Computed values

| formula | space group | system | theory | volume [Å³ per atom] | observed |
|---|---|---|---|---|---|
| YZr$_{4}$N$_{5}$ (yttrium zirconium nitride) | #71 | - | r2SCAN | 12.5 | - |
| Ba$_{3}$SrO$_{4}$ (barium strontium oxide) | #221 | - | r2SCAN | 20.4 | - |
| Cd$_{8}$Ga$_{8}$AsP$_{7}$S$_{8}$ | #1 | - | r²SCANh | 22.6 | - |
| Ni$_{2}$RhB (nickel rhodium boride) | #63 | - | r2SCAN | 10.1 | - |
| Sc$_{3}$NiC$_{4}$ (scandium nickel carbide) | #71 | - | r2SCAN | 11.1 | - |
| Ca$_{6}$Pd$_{5}$ intermetallic | #71 | - | r²SCAN-L | 23.8 | - |
| omega-phase Ti | - | - | r2SCAN | 17.1 | Ti (P63/mmc): volume 17.66 Å³/atom (diffraction) |
| CaZn$_{2}$As$_{2}$ (calcium zinc arsenide) | #164 | - | HSE06+D3 | 19.9 | volume 21.03 Å³/atom (diffraction) |
| Cs$_{2}$Sn$_{3}$I$_{8}$ (cesium tin iodide) | #12 | - | HSE06 | 52.7 | - |
| Ti$_{3}$CO$_{2}$ | #70 | - | r2SCAN | 9.9 | - |
| BiSe$_{2}$ (bismuth selenide) | #166 | - | r²SCAN+D4 | 27.8 | - |
| Ba$_{2}$SiTe$_{4}$ | #11 | - | r2SCAN | 38.3 | - |
| CaPdCu intermetallic | #62 | - | r2SCAN | 19.0 | - |
| Sc$_{3}$Te$_{4}$ (scandium telluride) | #139 | - | r2SCAN | 28.4 | - |
| AgPb$_{27}$Ti$_{2}$O$_{33}$ (silver lead titanium oxide) | #1 | - | r²SCAN+rVV10 | 18.1 | - |
| Ba$_{2}$Sb$_{2}$O$_{5}$ | #62 | - | r2SCAN | 20.9 | - |
| LiTbS$_{2}$ (lithium terbium sulfide) | #166 | - | r²SCAN+rVV10 | 20.3 | - |
| Ag2CdGeTe2Se2 | C2 | - | r²SCAN+rVV10 | 28.5 | - |
| Ag$_{4}$As$_{2}$O$_{5}$ | #52 | - | HSE06 | 17.5 | - |
| Sc2CuSi | P21/m | - | r2SCAN | 18.0 | - |
| Ti$_{3}$Tc$_{2}$Ga intermetallic | #123 | - | r2SCAN | 15.1 | - |
| CuIn$_{2}$AsS$_{2}$ | #119 | - | r2SCAN | 23.5 | - |
| Sr$_{15}$Cu$_{8}$Ir$_{8}$VO$_{48}$ | #1 | - | r²SCAN+U | 12.4 | - |
| KTeF$_{5}$ | #57 | - | r²SCAN+rVV10 | 16.4 | volume 17.48 Å³/atom (diffraction) |
| scheelite ZrGeO$_{4}$ | - | - | r²SCAN+rVV10 | 10.4 | volume 10.41 Å³/atom (diffraction) |
| Sc$_{3}$HgN (scandium mercury nitride) | #221 | - | r²SCAN+rVV10 | 17.2 | - |
| Cs2ZnSnTe4 | I-42m | - | r²SCAN+rVV10 | 37.5 | - |
| NaInTe$_{2}$ (sodium indium telluride) | #140 | - | r²SCANh | 31.8 | volume 31.53 Å³/atom (diffraction) |
| Ga$_{4}$TiO$_{8}$ (gallium titanium oxide) | #64 | spin-unpolarized | r2SCAN | 10.7 | - |
| Li4Ni3V3Sb2O16 | C2/m | - | r²SCAN+U | 10.7 | - |
| Hf$_{6}$GaSb$_{2}$ (hafnium gallium antimonide) | #189 | - | PBEsol | 20.6 | - |
| TaNbO$_{4}$ (tantalum niobium oxide) | #12 | - | HSE06 | 13.5 | - |